Task: estimate the vdW-DF-cx result for α-OSn (P4/nmm, #129).
Answer: computed electronic band gap 0.00 eV
As measured, it has a band gap of 0.7 eV.

Q: What does diffusion Monte Carlo give for cubic F$_2$Sr (Fm$\bar{3}$m, #225) (using the r²SCAN-relaxed structure)?
A: The crystal cohesive energy is 5.42 eV per atom.
Measurements on it find a cohesive energy of 5.29 eV per atom (fluorite).

Task: estimate the r2SCAN result for Cu$_2$Y (Imma, #74).
Answer: unit cell dimension a 4.259 Å, lattice parameter b 6.858 Å and c lattice constant 7.253 Å
Experiment gives it a = 4.308, b = 6.891, c = 7.303 Å (diffraction, on the paper's own axes).

Task: estimate the vdW-DF-cx result for CdSb-type AsZn.
Answer: unit cell dimension a 5.661 Å, lattice parameter b 7.224 Å and c lattice constant 7.512 Å
Experimentally, it has a = 5.679, b = 7.277, c = 7.559 Å (powder, X-ray diffraction, on the paper's own axes).

Q: What does r2SCAN0 give for scheelite F$_4$LiLu?
A: The average volume per atom is 11.3 A^3/atom.

Q: What does an optimally tuned hybrid with spin-orbit coupling give for CsInTe$_2$ (C2/c, #15) (lattice parameters and atomic positions from r2SCAN+rVV10)?
A: The computed electronic band gap is 2.69 eV.
Experimentally, CsInTe2 (I4/mcm) has a band gap of 2.16 eV.

Q: What does PBE give for chalcopyrite AgGaS$_2$ (I$\bar{4}$2d, #122)?
A: The total (electronic + ionic) dielectric constant is 10.5.
Experiment gives it a static permittivity of 8.37 (chalcopyrite).

Q: What does AM05 give for CsCl-type CsI (Pm-3m)?
A: The average volume per atom is 49.2 A^3/atom.
As measured, it has a volume of 47.62 Å³/atom (diffraction).

Task: estimate the BEEF-vdW result for Th2Se5 (Pbcn).
Answer: formation energy -1.54 eV per atom

Task: estimate the HSE06 result for sperrylite (As$_2$Pt) (using the r²SCAN-relaxed structure).
Answer: computed electronic band gap 0.62 eV
When it is measured, the band gap is 0.8 eV (polycrystal, thermal gap, approximate, sintered sample, from 700-1000 K data, resistivity vs temperature).

Task: estimate the optB86b-vdW result for AlFe (Pm$\bar{3}$m, #221).
Answer: polycrystalline shear modulus G 103 GPa, Young's modulus (isotropic average) 261 GPa, effective isotropic Poisson ratio 0.264, c$_{11}$ 268 GPa, c$_{12}$ 142 GPa and c$_{13}$ 142 GPa
In experiments on AlFe (Pm-3m), the Young's modulus is 263 GPa (ordered bcc).

Task: estimate the HSE06 result for Ga$_4$GePb$_4$S$_{12}$ (P$\bar{4}$2$_1$c, #114).
Answer: formation energy -0.68 eV per atom

Task: estimate the optB86b-vdW result for Ba$_3$Dy$_2$P$_4$S$_{16}$ (Pbcn, #60).
Answer: unit cell dimension a 19.026 Å, lattice parameter b 10.220 Å and c lattice constant 12.581 Å
In experiments on it, a = 19.112, b = 10.265, c = 12.602 Å (293 K, diffraction, on the paper's own axes).

Task: estimate the r2SCAN result for CoS$_2$ (Pa$\bar{3}$, #205).
Answer: formation energy -0.46 eV per atom
Measurements on it find a formation enthalpy of -153.1 kJ/mol (298 K).

Q: What does r2SCAN+D4 give for AsClHg$_3$S$_4$ (P6$_3$mc, #186)?
A: The average volume per atom is 24.4 A^3/atom.

Task: estimate the vdW-DF-cx result for KPb2Cl5 (P21/c) (remark: it relaxed far from the starting structure).
Answer: average volume per atom 26.9 A^3/atom
When KPb2Cl5 (P21/c) is measured, the volume is 27.44 Å³/atom (diffraction).